Within r2SCAN meta-GGA, AgNiTi4 [#123] (remark: the magnetic order is undecided) is found to have a largest local moment of 0.28 Bohr magnetons, a spontaneous magnetization of 0.00 T, a magnitude of the spin polarization at the Fermi level of 0.00 % and a min(E_non-FM) − E_FM of -1 meV per magnetic atom. Within r2SCAN+U, B2NiO6Sn [#148] (remark: the magnetic order is undecided) is found to have a largest local moment of 1.74 Bohr magnetons, a spontaneous magnetization of 0.25 T and a min(E_non-FM) − E_FM of 0.0 meV per magnetic atom. Within HSE06 hybrid DFT, CoIr2O24Sr7Ti6 [#1] (remark: the magnetic order is undecided) is found to have a largest local moment of 2.57 Bohr magnetons, a spontaneous magnetization of 0.02 T and a min(E_non-FM) − E_FM of -3 meV per magnetic atom. F7O5V4 [#1] was studied in r2SCAN+rVV10 (remark: the magnetic order is undecided), where its largest local moment equals 0.73 Bohr magnetons, its spontaneous magnetization equals 0.19 T and its min(E_non-FM) − E_FM equals 0.0 meV per magnetic atom. Within r2SCAN+U, Ca8Fe8GeLa8O48Sn7 [#1] is found to have a largest local moment of 4.02 Bohr magnetons, a spontaneous magnetization of 0.00 T and a min(E_non-FM) − E_FM of -21 meV per magnetic atom. Ca7FeRu16O48 [P-31m] was studied in r2SCAN meta-GGA (remark: the magnetic order is undecided), where its largest local moment equals 3.78 Bohr magnetons, its spontaneous magnetization equals 0.05 T and its min(E_non-FM) − E_FM equals -134 meV per magnetic atom. SiVZr [#129] was studied in r2SCAN meta-GGA (remark: the magnetic order is undecided), where its largest local moment equals 0.32 Bohr magnetons, its spontaneous magnetization equals 0.00 T, its magnitude of the spin polarization at the Fermi level equals 0.00 % and its min(E_non-FM) − E_FM equals 0.0 meV per magnetic atom. Within r2SCAN meta-GGA, MgNb3O8 [#8] is found to have a largest local moment of 0.17 Bohr magnetons, a spontaneous magnetization of 0.00 T and a min(E_non-FM) − E_FM of -21 meV per magnetic atom. MnO48Sc23Y8 [#1] was studied in r2SCAN meta-GGA (remark: the magnetic order is undecided), where its largest local moment equals 3.29 Bohr magnetons, its spontaneous magnetization equals 0.05 T and its min(E_non-FM) − E_FM equals 0.0 meV per magnetic atom. Within r2SCAN meta-GGA, Mn3Pt7 [#65] is found to have a largest local moment of 4.09 Bohr magnetons, a spontaneous magnetization of 0.00 T, a magnitude of the spin polarization at the Fermi level of 0.00 % and a min(E_non-FM) − E_FM of -60 meV per magnetic atom. Within r2SCAN meta-GGA, YFe2B2 [I4/mmm] (remark: the magnetic order is undecided) is found to have a largest local moment of 1.69 Bohr magnetons, a spontaneous magnetization of 0.57 T, a magnitude of the spin polarization at the Fermi level of 8 % and a min(E_non-FM) − E_FM of 0.0 meV per magnetic atom. double perovskite CoO6Sr2Te was studied in HSE06 hybrid DFT, where its largest local moment equals 2.63 Bohr magnetons, its spontaneous magnetization equals 0.00 T and its min(E_non-FM) − E_FM equals -13 meV per magnetic atom. In the lab, CoO6Sr2Te (P21/c) shows an ordered moment of 2.15 μB (for Co, at 2.9 K, by neutron diffraction, on a powder).